formula  symmetry  theory  remark  result  observed
La3Cu4Pb4  Immm  r²SCAN  -  magnetic moment per atom 0.00 Bohr magnetons per atom  -
ordered Sc0.5Ga0.5N  R3m  HSE06+D3  -  E_f -1.12 eV atom⁻¹  -
Cs2NaBiCl6  Fm-3m  G0W0 with spin-orbit coupling  -  calculated bandgap energy 5.21 eV  optical gap 3.42 eV (UV-vis absorption)
CdTe with 20% ZnTe, doped with 10^17.4 cm⁻³ As, grown at 420 °C with anion share 0.2  -  Ours   (r2SCAN)  an upper limit  log10 of the compensating charge density in cm⁻³ 12  -
D024 ZrPd3  P6_3/mmc  r²SCAN  -  magnetic moment per atom 0.00 Bohr magnetons per atom  -
GaAs doped to 10^18.1 cm⁻³ with zinc, grown at 1000 °C in 10^−2 bar of hydrogen with the anion chemical potential a fraction 0 of the way from the anion-poor to the anion-rich limit, and subsequently annealed at 500 °C  -  VASP (PBEsol with hybrid band edges)  in holes, at the solubility limit  log10 of the doping limit per cubic centimeter 19.62  -
scheelite-type CsTcO4  -  HSE06  -  calculated bandgap energy 5.06 eV  -
LaPt6B2  C2/m  r²SCAN  -  E_f -0.73 eV atom⁻¹  -